DFT results

Formula, Symmetry, System, experiment, Method, Atomic volume [A^3/atom]
zircon-type ScPO4, I41/amd, -1.5% uniaxial strain along [110], unstrained ScPO4 (I41/amd): volume 10.50 Å³/atom (diffraction), PBEsol, 10.4
barium orthotitanate (Ba2TiO4), I4/mmm, -, Ba2TiO4 (P21/c): volume 17.61 Å³/atom (diffraction), PET-OMat-S (machine-learned potential), 15.8